DFT results

With DFT (LDA), we obtain for orthorhombic BaEr2ZnO5 (Pnma) a volume of 12.8 Å³ per atom. In the lab, it shows a volume of 13.72 Å³/atom (diffraction).

With HSE06+D3, we obtain for orthorhombic BaZnOS (Cmcm) a theoretical least direct gap of 3.77 eV.

With SCAN, we obtain for monoclinic LiN3 (C2/m) an elastic constant C33 of 156 GPa and an elastic constant C66 of 22.2 GPa.

With CAM-B3LYP, we obtain for tetragonal BaMn2As2 (I4/mmm) (at the r2SCAN geometry) a theoretical least direct gap of 3.87 eV.

With RPA, we obtain for scheelite-type PbWO4 (at the r2SCAN geometry) a bulk modulus of 74 GPa. Experiment gives it a bulk modulus of 64 GPa (scheelite type, 298 K, K' fixed at 4).

With DFT (PBEsol), we obtain for L12 TmIn3 a formation energy of -0.43 eV per atom.

With DFT (r2SCAN), we obtain for pyrite-type MnS2 an isotropic shear modulus of 39.2 GPa, an isotropic Young's modulus of 98.1 GPa, an isotropic Poisson's ratio of 0.252, an elastic constant C11 of 122 GPa, an elastic constant C12 of 38.0 GPa and an elastic constant C13 of 38.0 GPa.

With DFT (PBE), we obtain for buetschliite (K2Ca(CO3)2) a volume of 14.4 Å³ per atom. In the lab, K2Ca(CO3)2 (R-3m) shows a volume of 13.83 Å³/atom (diffraction).

Calculations on pyrope (Mg3Al2Si3O12) with DFT (PBEsol) (remark: without LO-TO splitting) yield a highest zone-center phonon of 1038 cm⁻¹.

With r2SCAN+rVV10, we obtain for orthorhombic Sb2Se3 (Pnma) a static dielectric constant of 72.6. In experiments on it, the static permittivity is 110 (at 10 GHz, approximate).

With DFT (r2SCAN), we obtain for orthorhombic CuSe3Br (Pmna) a cohesive energy of 2.75 eV per atom.

Calculations on cubic KTaO3 (Pm-3m) with BEEF-vdW (remark: without LO-TO splitting) yield a highest zone-center phonon of 496 cm⁻¹. Experimentally, KTaO3 (Pm-3m) has a highest zone-centre phonon of 838 cm⁻¹ (cubic perovskite, 295 K, infrared reflectance).